DFT (r2SCAN) run on ordered GeS₀.₅Se₀.₅ [No. 31], substitutional bromine on the selenium site, +2.4% biaxial strain in the (010) plane (indexed on the ordered cell), 25% Br doping finished: calculated largest E_g near the Fermi energy = 0.756 eV, calculated E_LUMO − E_HOMO = 0.000 eV; vs experiment: undoped GeS0.5Se0.5 (alloy, Pnma): band gap = 1.38 eV (polarised absorption and photoreflectance)
DFT-PBE run on AlSc₂Y₃N₆ [No. 156], neutral scandium antisite on the yttrium site (site 2 of 3), 36-atom supercell finished: calculated largest E_g near the Fermi energy = 0.231 eV, calculated E_LUMO − E_HOMO = 0.231 eV